Calculated properties

## γ-MnO<sub>2</sub> (C2/m, no. 12)
HSE06 results
highest Mn on-site moment magnitude within atom-centered spheres: 2.62 μB
experiment: MnO2 (P42/mnm): ordered moment 2.34 μB (for Mn)

## RbAc5Te8 (I-4)
r²SCAN+rVV10 results
normalized first moment of the occupied Te 5s projected density of states about the VBM: -10.03 eV
5p-projected electron count per Te site in the occupied bands: 4.5
normalized first moment of the occupied Te 5p projected density of states about the VBM: -1.68 eV